Relaxed structures from a DFT study of Re on Al's site in AlAs (F-43m)

They can include metastable forms and reference structures, such as a clean host or a free molecule. Learned potentials proposed many of the starting structures, and made any amorphous part.

A periodic cell (Al26As27Re, charge +4), relaxed in r2SCAN with forces of up to 0.12 eV/Å left:
54
Lattice="-8.5181 0 8.5181 0 8.5181 8.5181 -8.5181 8.5181 0" pbc="T T T"
Al -2.912 2.926 0.093
Al -5.628 5.637 0.084
Al -2.889 0.074 2.891
Al -5.662 2.855 2.854
Al -0.084 2.915 2.902
Al -8.443 5.638 2.885
Al -2.851 5.673 2.858
Al -5.622 8.457 2.897
As -4.253 4.252 4.263
As -7.1 7.104 4.283
As -9.912 9.907 4.286
Al -5.625 0.075 5.625
Al -8.433 2.925 5.606
Al -0.078 5.637 5.628
Al -2.909 8.455 5.609
Al -2.847 2.849 5.668
Al -11.34 5.704 5.699
Al -5.665 5.672 5.661
Al -8.504 8.506 5.719
Al -5.71 11.348 5.705
As -7.116 4.295 7.114
As -9.937 7.103 7.101
As -4.284 7.107 7.099
As -12.747 9.908 7.121
As -7.1 9.931 7.102
As -9.918 12.74 7.115
Al -5.618 2.913 8.427
Al -2.892 5.633 8.433
Al -8.518 5.726 8.52
Al -11.318 8.508 8.534
Al -5.715 8.509 8.508
Al -8.512 11.314 8.522
Re -8.51 16.994 8.528
As -15.697 9.88 9.85
As -9.92 4.295 9.924
As -12.75 7.105 9.941
As -7.099 7.106 9.938
As -9.934 9.935 9.936
As -4.285 9.91 9.92
As -7.108 12.741 9.93
As -9.911 15.648 9.895
As -12.78 12.78 9.96
Al -5.698 5.701 11.337
Al -8.527 8.514 11.32
Al -11.334 11.35 11.325
As -9.932 7.111 12.754
As -7.116 9.913 12.752
As -12.78 10.007 12.775
As -15.589 12.782 12.777
As -9.974 12.783 12.773
As -12.777 15.593 12.776
As -12.781 12.781 15.584
As -9.84 9.862 15.724
As -15.647 15.653 15.655

A periodic cell (Al26As27Re, charge +2, atomic moments summing to 1.7 μB), relaxed in r2SCAN with forces of up to 0.14 eV/Å left:
54
Lattice="-8.5181 0 8.5181 0 8.5181 8.5181 -8.5181 8.5181 0" pbc="T T T"
Al -2.865 2.872 0.066
Al -5.638 5.644 0.061
Al -5.675 2.849 2.845
Al -2.875 0.069 2.876
Al -0.06 2.873 2.866
Al -8.463 5.644 2.879
Al -2.847 5.678 2.85
Al -5.649 8.477 2.869
As -4.258 4.259 4.26
As -7.098 7.108 4.273
As -9.93 9.938 4.279
Al -5.642 0.069 5.642
Al -0.057 5.646 5.639
Al -2.84 2.848 5.675
Al -8.459 2.871 5.653
Al -11.344 5.687 5.693
Al -5.671 5.677 5.668
Al -8.514 8.516 5.697
Al -2.867 8.477 5.651
Al -5.688 11.347 5.69
As -7.101 4.286 7.098
As -9.935 7.104 7.101
As -4.277 7.109 7.095
As -12.755 9.938 7.104
As -7.099 9.94 7.1
As -9.931 12.764 7.103
Al -5.651 2.874 8.451
Al -2.879 5.646 8.455
Al -8.518 5.698 8.518
Al -11.339 8.516 8.521
Al -5.696 8.517 8.516
Al -8.517 11.339 8.519
Re -8.512 16.987 8.523
As -9.935 4.286 9.937
As -12.759 7.108 9.94
As -7.101 7.105 9.935
As -15.654 9.919 9.895
As -9.936 9.94 9.937
As -4.28 9.939 9.934
As -7.103 12.764 9.935
As -9.944 15.624 9.937
As -12.781 12.774 9.95
Al -5.692 5.688 11.343
Al -8.52 8.518 11.34
Al -11.348 11.347 11.348
As -9.939 7.109 12.762
As -7.105 9.939 12.758
As -12.776 9.962 12.778
As -15.601 12.774 12.774
As -9.953 12.773 12.782
As -12.776 15.602 12.777
As -12.771 12.772 15.604
As -15.611 15.624 15.615
As -9.892 9.909 15.667

A periodic cell (Al26As27Re), relaxed in r2SCAN with forces of up to 0.16 eV/Å left:
54
Lattice="-8.5181 0 8.5181 0 8.5181 8.5181 -8.5181 8.5181 0" pbc="T T T"
Al -2.834 2.852 0.021
Al -5.662 5.676 0.027
Re -8.505 8.506 0.005
Al -0.005 2.852 2.849
Al -2.835 0.02 2.85
Al -5.667 2.846 2.851
Al -8.496 5.676 2.855
As -4.25 4.271 4.269
As -7.088 7.111 4.269
As -9.929 9.95 4.269
Al -5.668 0.021 5.686
Al -8.5 2.851 5.685
Al -11.347 5.686 5.689
Al -5.671 5.69 5.685
Al -0.006 5.677 5.681
Al -8.511 8.525 5.685
Al -11.349 11.362 5.684
As -7.09 4.278 7.102
As -9.93 7.11 7.107
As -4.255 7.112 7.101
As -7.09 9.947 7.105
As -12.764 9.951 7.106
As -9.932 12.778 7.104
Al -5.671 2.849 8.51
Al -8.51 5.688 8.525
Al -2.838 5.678 8.509
Al -11.35 8.526 8.525
Al -5.669 8.527 8.526
Al -8.509 11.362 8.527
As -9.932 4.279 9.947
As -12.763 7.111 9.95
As -7.092 7.112 9.944
As -15.63 9.926 9.926
As -9.93 9.947 9.946
As -4.254 9.951 9.946
As -12.772 12.783 9.947
As -9.908 15.636 9.927
As -7.088 12.777 9.95
Al -11.348 5.689 11.367
Al -5.674 5.689 11.361
Al -14.182 8.522 11.37
Al -8.509 8.527 11.368
Al -11.349 11.364 11.363
As -9.933 7.112 12.784
As -12.771 9.96 12.784
As -7.09 9.952 12.784
As -15.605 12.785 12.783
As -9.934 12.785 12.785
As -12.77 15.624 12.786
Al -11.355 8.526 14.2
Al -14.19 11.365 14.207
As -9.91 9.929 15.647
As -12.769 12.786 15.621
As -15.624 15.632 15.645

A periodic cell (Al26As27Re, atomic moments summing to 1.5 μB), relaxed in r2SCAN with forces of up to 0.15 eV/Å left:
54
Lattice="-8.5181 0 8.5181 0 8.5181 8.5181 -8.5181 8.5181 0" pbc="T T T"
Al -5.673 5.696 0.024
Al -2.824 0.022 2.846
Al -5.672 2.845 2.849
Al -8.495 5.698 2.85
Al -5.624 8.492 2.901
Al -8.51 11.356 2.859
As -4.249 4.262 4.268
As -7.083 7.098 4.289
As -9.923 9.948 4.279
Al -2.878 8.497 5.636
Al -5.676 0.021 5.688
Al -11.348 5.692 5.691
Al -5.678 5.66 5.699
Al -8.502 8.526 5.696
Al -11.346 11.365 5.689
As -7.104 4.244 7.112
As -9.926 7.11 7.111
As -4.265 7.1 7.098
As -12.761 9.947 7.108
As -7.088 9.955 7.112
As -9.927 12.79 7.103
Re -8.515 0.113 8.521
Al -8.511 5.678 8.525
Al -2.824 5.697 8.511
Al -11.347 8.524 8.532
Al -5.671 8.523 8.523
Al -14.181 11.354 8.526
Al -8.507 11.375 8.529
Al -2.847 11.358 8.519
As -9.922 4.244 9.936
As -7.094 7.107 9.94
As -4.257 9.949 9.944
As -9.929 9.954 9.943
As -12.766 12.794 9.947
As -9.884 15.663 9.905
As -12.754 7.1 9.955
As -15.551 9.879 10.008
As -7.087 12.791 9.953
Al -11.341 5.662 11.355
Al -5.672 5.692 11.362
Al -8.515 8.524 11.357
Al -11.349 11.367 11.364
As -9.937 7.1 12.766
As -7.097 9.948 12.775
As -12.77 9.967 12.784
As -15.602 12.794 12.788
As -9.939 12.799 12.779
As -12.768 15.63 12.785
Al -8.523 5.7 14.205
Al -14.188 11.367 14.207
Al -8.517 11.361 14.184
As -9.996 9.902 15.552
As -12.775 12.798 15.62
As -15.646 15.663 15.673

A periodic cell (Al26As27Re, charge -2), relaxed in r2SCAN with forces of up to 0.15 eV/Å left:
54
Lattice="-8.5181 0 8.5181 0 8.5181 8.5181 -8.5181 8.5181 0" pbc="T T T"
Al -8.513 5.725 2.836
Al -11.298 8.483 2.819
Al -5.662 2.826 2.851
As -4.243 4.256 4.274
As -7.068 7.097 4.287
As -9.925 9.944 4.275
Al -11.35 5.684 5.69
Al -5.672 5.659 5.714
Al -8.495 8.524 5.689
Al -2.853 8.48 5.655
Al -11.34 11.353 5.702
As -7.09 4.232 7.116
As -9.923 7.109 7.119
As -4.247 7.086 7.112
As -12.774 9.943 7.11
As -7.079 9.958 7.115
As -9.928 12.797 7.102
Al -14.221 5.729 8.518
Al -8.507 5.66 8.53
Al -11.36 8.524 8.541
Al -5.655 8.521 8.524
Al -8.5 11.392 8.536
Al -14.209 11.314 8.582
Al -11.299 14.241 8.566
As -9.921 4.232 9.946
As -7.086 7.102 9.944
As -15.638 9.819 9.926
As -12.761 12.786 9.946
As -9.798 15.692 9.875
As -12.768 7.101 9.965
As -4.235 9.939 9.951
As -9.926 9.958 9.951
As -7.071 12.794 9.969
Al -11.334 5.662 11.353
Al -14.195 8.544 11.373
Al -8.511 8.521 11.37
Al -16.978 11.314 11.353
Al -11.35 11.374 11.39
Al -14.176 14.193 11.374
As -9.926 7.085 12.773
As -12.773 9.943 12.779
As -7.085 9.94 12.788
As -15.603 12.783 12.788
As -9.926 12.818 12.778
As -12.766 15.638 12.788
Al -14.163 11.373 14.203
Al -8.521 11.365 14.178
Al -16.989 14.238 14.236
Al -14.228 17.002 14.249
As -10.07 10.002 15.465
As -12.781 12.818 15.633
As -15.7 15.697 15.741
Re -8.642 8.695 16.92
Al -11.369 11.364 17.024

A periodic cell (Al26As27Re, charge -2, atomic moments summing to 1.2 μB), relaxed in r2SCAN with forces of up to 0.16 eV/Å left:
54
Lattice="-8.5181 0 8.5181 0 8.5181 8.5181 -8.5181 8.5181 0" pbc="T T T"
As -7.094 7.089 4.248
As -9.93 9.947 4.244
As -4.258 4.26 4.26
Al -5.677 5.687 5.691
Al -8.512 8.516 5.66
Al -11.368 11.329 5.676
Al -8.504 14.187 5.703
As -7.098 4.268 7.103
As -9.942 7.112 7.098
As -4.233 7.094 7.1
As -12.805 9.943 7.106
As -7.088 9.935 7.093
As -9.947 12.75 7.087
Re -8.529 0.055 8.507
Al -8.515 5.686 8.521
Al -11.384 8.516 8.524
Al -5.648 8.52 8.516
Al -8.516 11.352 8.52
Al -11.319 14.19 8.537
Al -5.716 14.193 8.499
Al -14.219 11.357 8.559
As -9.933 4.268 9.938
As -12.8 7.091 9.939
As -7.089 7.116 9.941
As -9.946 9.934 9.944
As -4.225 9.945 9.933
As -12.776 12.79 9.942
As -9.853 15.607 9.87
As -15.62 9.937 9.95
As -7.087 12.752 9.951
Al -14.221 8.542 11.342
Al -17.001 11.361 11.346
Al -8.532 14.19 11.333
Al -11.3 16.996 11.315
Al -11.353 5.687 11.351
Al -8.519 8.519 11.379
Al -5.667 11.328 11.362
Al -11.372 11.36 11.371
Al -14.184 14.199 11.367
As -9.938 7.091 12.79
As -12.78 9.928 12.774
As -7.103 9.948 12.798
As -15.607 12.791 12.778
As -9.946 12.791 12.772
As -12.775 15.649 12.779
Al -11.336 8.543 14.208
Al -14.182 11.361 14.183
Al -8.551 11.37 14.21
Al -11.366 14.197 14.19
Al -14.249 16.995 14.245
As -9.95 9.957 15.591
As -12.782 12.793 15.613
As -15.701 15.606 15.685
Al -11.335 11.367 16.999

A periodic cell (Al26As27Re, charge -4), relaxed in r2SCAN:
54
Lattice="-8.5181 0 8.5181 0 8.5181 8.5181 -8.5181 8.5181 0" pbc="T T T"
Al -6.465 7.972 2.059
As -9.938 9.948 4.221
As -4.253 4.26 4.267
As -7.14 7.043 4.253
Al -8.511 8.511 5.641
Al -5.658 5.73 5.666
Al -11.359 11.311 5.68
Al -8.578 2.796 5.781
As -7.088 4.316 7.068
As -9.944 7.12 7.093
As -4.191 7.127 7.091
As -12.819 9.946 7.1
As -7.08 9.931 7.084
As -9.945 12.763 7.091
Al -11.249 2.797 8.457
Al -5.689 2.909 8.502
Al -8.512 5.691 8.524
Al -11.397 8.51 8.526
Al -5.639 8.51 8.511
Al -8.515 11.344 8.521
Al -11.293 14.227 8.562
Re -16.669 8.625 8.879
As -9.772 15.625 9.848
As -12.787 7.048 9.901
As -4.216 9.945 9.933
As -12.717 12.787 9.943
As -7.086 12.76 9.948
As -9.968 4.319 9.951
As -7.077 7.103 9.958
As -9.952 9.929 9.955
As -15.353 10.3 10.217
Al -11.282 16.96 11.286
Al -8.536 2.921 11.361
Al -11.372 5.731 11.379
Al -8.524 8.508 11.396
Al -5.672 11.334 11.36
Al -8.579 14.148 11.369
Al -14.177 14.15 11.374
Al -11.43 11.278 11.459
As -12.827 9.78 12.729
As -9.944 7.126 12.845
As -7.1 9.945 12.816
As -9.953 12.717 12.807
As -15.603 12.793 12.842
As -12.766 15.633 12.784
Al -14.093 11.28 14.127
Al -11.356 14.16 14.196
Al -11.285 8.712 14.266
Al -16.991 14.228 14.261
Al -14.266 16.958 14.267
As -12.744 12.72 15.604
As -9.728 9.812 15.819
As -15.706 15.625 15.775
Al -14.184 14.151 16.975

A periodic cell (Al26As27Re, charge -4, atomic moments summing to 1.3 μB), relaxed in r2SCAN:
54
Lattice="-8.5181 0 8.5181 0 8.5181 8.5181 -8.5181 8.5181 0" pbc="T T T"
Al -6.463 7.881 2.05
Al -5.675 2.847 2.841
Al -0.063 2.776 2.792
As -4.24 4.274 4.279
As -7.144 7.013 4.262
As -9.971 9.938 4.283
Al -8.516 8.494 5.649
Al -5.656 5.719 5.702
Al -11.319 11.381 5.723
As -7.102 4.28 7.072
As -9.956 7.082 7.079
As -4.187 7.135 7.104
As -12.761 9.936 7.066
As -7.087 9.935 7.072
As -9.907 12.841 7.13
Al -5.8 2.709 8.455
Al -8.518 5.677 8.516
Al -11.386 8.496 8.514
Al -5.652 8.514 8.509
Al -8.517 11.35 8.519
Al -11.282 14.281 8.627
Re -16.596 8.829 8.936
As -9.962 4.283 9.94
As -12.77 7.017 9.892
As -7.088 7.099 9.947
As -9.964 9.935 9.947
As -12.774 12.763 9.868
As -7.096 12.793 9.936
As -9.76 15.742 9.897
As -4.235 9.936 9.957
As -15.172 10.267 10.438
Al -11.298 16.968 11.333
Al -11.337 5.721 11.383
Al -8.525 8.516 11.381
Al -11.476 11.292 11.414
Al -14.193 14.121 11.352
Al -8.623 14.163 11.369
As -12.816 9.784 12.738
As -9.932 7.138 12.847
As -7.077 9.937 12.797
As -9.974 12.701 12.779
As -15.662 12.793 12.81
As -12.785 15.598 12.758
Al -14.131 11.291 14.086
Al -11.377 14.141 14.172
Al -14.215 16.966 14.243
Al -11.29 8.708 14.263
Al -8.565 11.297 14.257
Al -16.934 14.293 14.28
As -12.763 12.702 15.585
As -9.76 9.844 15.786
As -15.645 15.737 15.779
Al -14.179 14.163 16.929
Al -11.287 11.293 16.991

A periodic cell (Al26As27Re, charge -3, atomic moments summing to 0.8 μB), relaxed in r2SCAN with forces of up to 0.19 eV/Å left:
54
Lattice="-8.5181 0 8.5181 0 8.5181 8.5181 -8.5181 8.5181 0" pbc="T T T"
Al -6.472 7.94 2.05
As -7.146 7.036 4.246
As -9.934 9.962 4.246
As -4.25 4.265 4.267
Al -8.513 8.503 5.644
Al -5.657 5.732 5.67
Al -11.342 11.355 5.697
As -7.09 4.31 7.068
As -9.951 7.108 7.088
As -4.195 7.131 7.09
As -7.08 9.93 7.072
As -12.792 9.962 7.104
As -9.921 12.79 7.114
Al -5.657 2.934 8.505
Al -8.515 5.693 8.521
Al -11.394 8.504 8.527
Al -5.646 8.513 8.507
Al -8.516 11.327 8.52
Al -11.296 14.246 8.568
Re -16.691 8.613 8.861
As -9.968 4.31 9.946
As -12.794 7.037 9.892
As -4.222 9.933 9.946
As -7.093 12.746 9.942
As -9.782 15.615 9.9
As -7.083 7.112 9.952
As -9.963 9.929 9.958
As -12.714 12.814 9.962
As -15.372 10.281 10.191
Al -11.279 16.98 11.315
Al -8.536 2.936 11.383
Al -11.367 5.732 11.378
Al -8.527 8.513 11.39
Al -5.67 11.335 11.364
Al -8.581 14.113 11.389
Al -14.175 14.186 11.38
Al -11.443 11.27 11.455
As -12.85 9.766 12.703
As -9.944 7.129 12.839
As -7.088 9.934 12.813
As -9.963 12.701 12.811
As -15.591 12.812 12.841
As -12.758 15.646 12.795
Al -14.099 11.27 14.11
Al -11.312 8.695 14.238
Al -11.362 14.152 14.194
Al -8.553 11.309 14.274
Al -16.985 14.245 14.257
Al -14.239 16.98 14.274
As -12.743 12.699 15.592
As -9.771 9.841 15.776
As -15.655 15.614 15.768
Al -11.277 11.307 16.999
Al -14.165 14.113 16.972

A periodic cell (Al26As27Re, charge -1, atomic moments summing to 2.2 μB), relaxed in r2SCAN with forces of up to 0.18 eV/Å left:
54
Lattice="-8.5181 0 8.5181 0 8.5181 8.5181 -8.5181 8.5181 0" pbc="T T T"
Al -11.298 8.494 2.805
Al -5.656 2.814 2.853
As -9.915 9.948 4.245
As -4.247 4.258 4.264
As -7.084 7.096 4.257
Al -8.524 2.868 5.684
Al -11.351 5.692 5.679
Al -5.665 5.685 5.688
Al -8.5 8.524 5.67
Al -11.356 11.331 5.674
Al -8.515 14.182 5.694
As -7.091 4.278 7.106
As -9.929 7.12 7.101
As -4.23 7.098 7.101
As -12.791 9.947 7.11
As -7.075 9.94 7.098
As -9.934 12.745 7.089
Re -8.501 0.074 8.527
Al -11.334 2.862 8.502
Al -8.505 5.7 8.524
Al -11.366 8.523 8.525
Al -5.644 8.524 8.52
Al -8.505 11.348 8.523
Al -14.194 11.38 8.541
Al -11.324 14.178 8.516
Al -5.688 14.182 8.527
As -9.921 4.278 9.939
As -12.781 7.098 9.944
As -7.081 7.122 9.944
As -9.936 9.94 9.947
As -4.221 9.948 9.935
As -9.861 15.582 9.88
As -15.572 9.973 9.992
As -7.078 12.748 9.954
As -12.763 12.797 9.951
Al -8.5 14.183 11.348
Al -11.348 5.684 11.358
Al -14.186 8.533 11.368
Al -8.511 8.524 11.376
Al -17.008 11.387 11.363
Al -11.354 11.364 11.371
Al -14.178 14.213 11.366
As -9.929 7.096 12.787
As -12.764 9.941 12.782
As -7.097 9.949 12.8
As -15.591 12.801 12.785
As -9.937 12.8 12.778
As -12.765 15.649 12.783
Al -11.341 8.536 14.198
Al -14.173 11.365 14.193
Al -14.233 17.012 14.241
As -9.954 9.972 15.578
As -12.767 12.798 15.614
As -15.673 15.58 15.68

A periodic cell (Al26As27Re, charge +1, atomic moments summing to 0.8 μB), relaxed in r2SCAN with forces of up to 0.16 eV/Å left:
54
Lattice="-8.5181 0 8.5181 0 8.5181 8.5181 -8.5181 8.5181 0" pbc="T T T"
Al -2.845 2.855 0.04
Al -5.645 5.648 0.042
Al -5.678 2.844 2.846
Al -2.842 5.68 2.847
Al -2.856 0.042 2.864
Al -0.035 2.857 2.859
Al -8.484 5.665 2.859
Al -5.665 8.499 2.858
As -4.258 4.262 4.26
As -7.098 7.107 4.267
As -9.931 9.941 4.273
Al -5.663 0.041 5.656
Al -2.839 2.843 5.674
Al -8.485 2.856 5.661
Al -11.348 5.683 5.689
Al -5.676 5.68 5.672
Al -0.035 5.665 5.659
Al -8.515 8.518 5.691
Al -2.85 8.5 5.663
Al -5.68 11.352 5.688
As -7.103 4.277 7.092
As -9.936 7.104 7.101
As -4.27 7.107 7.091
As -12.767 9.942 7.097
As -7.096 9.94 7.102
As -9.934 12.769 7.096
Al -5.671 2.857 8.479
Al -8.518 5.688 8.518
Al -2.869 5.652 8.476
Al -11.352 8.518 8.518
Al -5.683 8.518 8.52
Al -8.517 11.349 8.518
Re -8.512 16.996 8.52
As -9.934 4.278 9.943
As -12.766 7.107 9.945
As -7.1 7.104 9.935
As -15.644 9.922 9.906
As -9.939 9.94 9.934
As -4.269 9.943 9.941
As -12.784 12.774 9.943
As -7.101 12.769 9.941
As -9.951 15.624 9.915
Al -5.687 5.684 11.348
Al -8.52 8.519 11.347
Al -11.355 11.352 11.348
As -9.938 7.108 12.769
As -7.105 9.942 12.765
As -12.776 9.957 12.777
As -15.604 12.778 12.78
As -9.949 12.777 12.774
As -12.777 15.607 12.778
As -12.767 12.771 15.611
As -15.603 15.618 15.64
As -9.908 9.917 15.656

A periodic cell (Al26As27Re, charge +1, atomic moments summing to 2.4 μB), relaxed in r2SCAN with forces of up to 0.15 eV/Å left:
54
Lattice="-8.5181 0 8.5181 0 8.5181 8.5181 -8.5181 8.5181 0" pbc="T T T"
Al -5.65 5.678 0.043
Al -5.679 2.849 2.838
Al -2.83 5.653 2.835
Al -2.86 0.058 2.861
Al -8.48 5.678 2.87
Al -5.62 8.476 2.901
Al -8.535 11.357 2.859
As -4.257 4.255 4.261
As -7.088 7.099 4.288
As -9.928 9.94 4.281
Al -2.893 8.485 5.622
Al -5.66 0.058 5.656
Al -2.836 2.849 5.682
Al -11.348 5.684 5.689
Al -5.684 5.653 5.687
Al -0.036 5.683 5.654
Al -8.51 8.516 5.698
Al -5.682 11.357 5.686
As -7.111 4.24 7.104
As -9.933 7.099 7.105
As -4.283 7.103 7.086
As -12.757 9.939 7.105
As -7.101 9.951 7.104
As -9.934 12.787 7.1
Re -8.519 0.043 8.518
Al -5.664 2.837 8.497
Al -8.518 5.673 8.518
Al -2.863 5.683 8.477
Al -11.341 8.516 8.526
Al -5.693 8.517 8.512
Al -8.516 11.366 8.52
Al -2.858 11.358 8.531
As -9.928 4.24 9.929
As -7.104 7.099 9.93
As -4.277 9.942 9.929
As -9.935 9.951 9.934
As -12.778 12.782 9.943
As -7.098 12.787 9.94
As -9.923 15.636 9.935
As -12.749 7.1 9.951
As -15.568 9.868 9.989
Al -5.688 5.685 11.347
Al -8.524 8.517 11.339
Al -11.352 11.357 11.352
As -9.947 7.102 12.752
As -7.108 9.943 12.756
As -12.777 9.968 12.777
As -15.607 12.783 12.779
As -9.948 12.785 12.774
As -12.777 15.611 12.777
Al -8.509 11.36 14.173
As -9.986 9.886 15.564
As -12.778 12.784 15.61
As -15.618 15.637 15.633

A periodic cell (Al26As27Re, charge +3, atomic moments summing to 1.1 μB), relaxed in r2SCAN with forces of up to 0.14 eV/Å left:
54
Lattice="-8.5181 0 8.5181 0 8.5181 8.5181 -8.5181 8.5181 0" pbc="T T T"
Al -2.859 2.877 0.067
Al -5.651 5.649 0.051
Al -5.671 2.854 2.844
Al -2.843 5.686 2.845
Al -2.865 0.054 2.87
Al -0.063 2.877 2.872
Al -8.468 5.649 2.869
Al -5.656 8.486 2.865
As -4.258 4.265 4.26
As -7.103 7.1 4.268
As -9.938 9.938 4.272
Al -8.454 2.884 5.646
Al -0.053 5.643 5.648
Al -5.652 0.054 5.651
Al -2.846 2.847 5.676
Al -11.351 5.692 5.685
Al -5.673 5.687 5.673
Al -8.52 8.529 5.692
Al -2.856 8.482 5.656
Al -5.683 11.348 5.69
As -7.103 4.285 7.1
As -9.941 7.099 7.098
As -4.266 7.101 7.1
As -12.769 9.936 7.096
As -7.098 9.933 7.102
As -9.939 12.758 7.095
Al -5.656 2.873 8.452
Al -2.868 5.645 8.464
Al -8.516 5.707 8.519
Al -11.351 8.528 8.514
Al -5.685 8.529 8.521
Al -8.518 11.35 8.518
Re -8.51 16.995 8.525
As -9.932 4.285 9.937
As -12.771 7.099 9.937
As -7.093 7.101 9.939
As -15.653 9.91 9.897
As -9.938 9.932 9.934
As -4.266 9.937 9.941
As -12.785 12.767 9.943
As -7.099 12.759 9.941
As -9.938 15.628 9.932
Al -8.516 8.529 11.344
Al -11.351 11.348 11.346
Al -5.685 5.688 11.352
As -9.932 7.101 12.767
As -12.774 9.944 12.78
As -7.099 9.938 12.766
As -15.605 12.766 12.773
As -9.951 12.766 12.782
As -12.778 15.616 12.777
As -12.768 12.766 15.612
As -15.622 15.627 15.616
As -9.891 9.896 15.668

A periodic cell (Al63As64Re, charge +2, atomic moments summing to 1.6 μB), relaxed in r2SCAN:
128
Lattice="-11.3574 0 11.3574 0 11.3574 11.3574 -11.3574 11.3574 0" pbc="T T T"
Al -5.679 5.679 0.02
Al -2.868 2.873 0.055
Al -8.484 8.488 0.053
Al -2.873 0.058 2.872
Al -5.689 2.853 2.851
Al -0.053 2.874 2.868
Al -8.508 5.672 2.851
Al -2.85 5.693 2.851
Al -11.307 8.489 2.873
Al -5.668 8.511 2.851
Al -8.488 11.312 2.869
As -4.26 4.264 4.26
As -7.097 7.101 4.26
As -9.939 9.944 4.277
As -12.772 12.778 4.279
Al -5.678 0.022 5.679
Al -8.508 2.853 5.669
Al -2.849 2.853 5.688
Al -11.339 5.679 5.679
Al -5.679 5.681 5.679
Al -0.019 5.679 5.679
Al -14.192 8.522 5.691
Al -8.508 8.51 5.689
Al -2.85 8.511 5.669
Al -5.679 11.344 5.679
Al -11.355 11.359 5.707
Al -8.521 14.194 5.687
As -7.098 4.264 7.098
As -9.94 7.106 7.102
As -4.26 7.101 7.097
As -12.778 9.94 7.104
As -7.104 9.942 7.102
As -15.612 12.78 7.102
As -9.934 12.784 7.105
As -12.777 15.614 7.103
Al -8.485 0.058 8.485
Al -11.306 2.873 8.49
Al -5.668 2.853 8.507
Al -14.193 5.688 8.523
Al -8.508 5.693 8.506
Al -2.85 5.672 8.507
Al -17.024 8.522 8.523
Al -11.354 8.525 8.523
Al -5.69 8.511 8.506
Al -0.052 8.489 8.484
Al -2.869 11.312 8.489
Al -14.192 11.362 8.523
Al -8.523 11.356 8.523
Al -11.36 14.194 8.523
Al -5.686 14.195 8.521
Al -8.521 17.027 8.521
As -9.942 4.284 9.94
As -12.78 7.109 9.935
As -7.103 7.106 9.938
As -15.61 9.94 9.937
As -9.94 9.943 9.939
As -4.279 9.945 9.937
As -18.435 12.777 9.942
As -12.776 12.779 9.939
As -7.105 12.784 9.934
As -15.611 15.614 9.937
As -9.935 15.614 9.936
As -12.774 18.44 9.94
Al -8.489 2.874 11.302
Al -5.678 5.679 11.337
Al -2.874 8.489 11.303
Al -11.358 5.711 11.357
Al -14.192 8.525 11.361
Al -8.523 8.526 11.354
Al -17.008 11.359 11.36
Al -11.358 11.36 11.357
Al -5.708 11.36 11.355
Al -14.192 14.194 11.354
Al -8.523 14.194 11.361
Al -11.357 17.011 11.358
Re -11.355 22.696 11.36
As -21.333 12.749 12.737
As -12.774 4.284 12.774
As -15.612 7.106 12.776
As -9.936 7.109 12.779
As -18.437 9.944 12.777
As -12.776 9.943 12.775
As -7.105 9.94 12.778
As -15.61 12.784 12.78
As -9.939 12.779 12.776
As -4.281 12.778 12.773
As -18.459 15.616 12.783
As -12.78 15.614 12.779
As -7.104 15.614 12.778
As -9.941 18.44 12.775
As -15.615 18.459 12.784
As -12.76 21.322 12.756
Al -8.522 5.689 14.192
Al -11.361 8.526 14.192
Al -5.691 8.523 14.192
Al -14.192 11.356 14.192
Al -8.523 11.362 14.192
Al -17.028 14.194 14.194
Al -11.355 14.194 14.192
Al -14.194 17.027 14.194
As -12.776 7.106 15.613
As -15.612 9.942 15.612
As -9.937 9.94 15.61
As -18.46 12.787 15.613
As -12.781 12.784 15.61
As -7.103 12.779 15.613
As -21.289 15.616 15.613
As -15.619 15.62 15.619
As -9.938 15.614 15.611
As -18.457 18.457 15.616
As -12.785 18.459 15.615
As -15.615 21.288 15.615
Al -8.523 8.523 17.024
Al -11.36 11.36 17.008
Al -14.194 14.195 17.029
Al -17.037 17.04 17.036
As -12.777 9.945 18.437
As -9.943 12.778 18.436
As -15.613 12.786 18.46
As -18.453 15.62 18.454
As -12.784 15.615 18.459
As -21.288 18.459 18.457
As -15.616 18.456 18.456
As -18.457 21.288 18.457
As -12.736 12.744 21.339
As -15.613 15.615 21.29
As -18.457 18.459 21.288
As -21.314 21.322 21.315
